Simulation summary

Within r2SCAN0, Rb2MgCl4 (space group I4/mmm) is found to have a volume of 28.6 Å³/atom. SrCu2SnSe4 (space group Ama2) was studied in r2SCAN meta-GGA, where its density ρ equals 5.36 g/cm^3, its energy above the lowest-energy combination of other phases equals 26 meV/atom and its cohesion energy equals 3.70 eV per atom. Within r2SCAN+rVV10, AgAuBr3Cl (space group Cc) is found to have a calculated band-gap energy of 1.07 eV. Within r2SCANh, pyrite-type tin dioxide (space group Pa-3) is found to have a calculated band-gap energy of 2.57 eV. When SnO2 (P42/mnm) is measured, the band gap is 3.5 eV (approximate). Within r2SCAN+U, TlCo2F6 (space group Imma) is found to have a calculated smallest direct band-gap energy Eg,dir of 1.07 eV. Within r2SCAN meta-GGA, Gd2NH2F (space group P-3m1) is found to have a net spin moment of 0.00 μB per atom. Within HSE06 hybrid DFT, Ca2SCl2 (space group P-3m1) is found to have a calculated band-gap energy of 4.81 eV. Within DFT (PBE), potassium orthovanadate (K3VO4) (space group Pmn2_1) is found to have a density ρ of 2.31 g/cm^3, an energy above the lowest-energy combination of other phases of -118 meV/atom and a cohesion energy of 4.73 eV per atom. Within r2SCAN meta-GGA, Co4NiPt (space group P2_1/m) is found to have a formation enthalpy of -0.06 eV per atom. CrThI4Br2 (space group C2/c) was studied in r2SCAN+U, where its density ρ equals 4.74 g/cm^3 and its energy above the lowest-energy combination of other phases equals 28 meV/atom. AuHg8 (space group R-3m) was studied in r2SCAN meta-GGA, where its net spin moment equals 0.00 μB per atom. Tl2MnO4 (space group Fddd) was studied in r2SCAN+rVV10, where its net spin moment equals 0.14 μB per atom. Within r2SCAN meta-GGA, Zr2TiB6 (space group P6/mmm) is found to have a density ρ of 5.59 g/cm^3, an energy above the lowest-energy combination of other phases of 35 meV/atom, a cohesion energy of 6.96 eV per atom and a density of states at the Fermi level of 0.10 per eV per atom. YCo2In (space group Pmma) was studied in r2SCAN meta-GGA, where its density ρ equals 7.35 g/cm^3, its cohesion energy equals 4.29 eV per atom and its density of states at the Fermi level equals 0.553 per eV per atom. Within r2SCAN meta-GGA, NaAlB2O5 (space group P2_1) is found to have a shear modulus G of 22 GPa and a Young's modulus E of 55 GPa. Fe2W3O12 (space group Pm) was studied in r2SCAN+U, where its volume equals 20.1 Å³/atom. Within r2SCAN meta-GGA, Ca2Ir2Si (space group C2/c) is found to have a density ρ of 8.11 g/cm^3, a cohesion energy of 5.42 eV per atom and a density of states at the Fermi level of 0.226 per eV per atom. RbCu2I3 (space group Cmcm) was studied in r2SCAN+rVV10, where its formation enthalpy equals -0.63 eV per atom. copper metavanadate (CuV2O6) (space group P-1) (element: Li) was studied in r2SCAN+U, where its avg. E_bind of interstitial Li equals 3.09 eV per atom, its V_avg for Li intercalation equals 3.09 V, its volume expansion upon Li insertion equals 6.3 %, its lithium uptake in atoms per formula unit equals 1 and its E_hull of the Li-filled phase (that phase excluded from the hull) equals 29 meV/atom. Within r2SCAN meta-GGA, MnBiAs2 (space group Fd-3m) is found to have a density ρ of 7.74 g/cm^3, an energy above the lowest-energy combination of other phases of 120 meV/atom, a cohesion energy of 2.93 eV per atom and a density of states at the Fermi level of 0.29 per eV per atom. NaLaRuH6 (space group F-43m) was studied in r2SCAN meta-GGA, where its formation enthalpy equals -0.60 eV per atom. α-lithium azide was studied in DFT (PBE), where its net spin moment equals 0.00 μB per atom. lithium manganese phosphate (LiMnPO4) (space group Cmcm) was studied in r2SCAN+U, where its volume equals 10.4 Å³/atom. Experimentally, LiMnPO4 (Pnma) has a volume of 10.81 Å³/atom (diffraction). Within HSE06 hybrid DFT, Pb3SiO5 (space group R3) is found to have a calculated band-gap energy of 2.68 eV.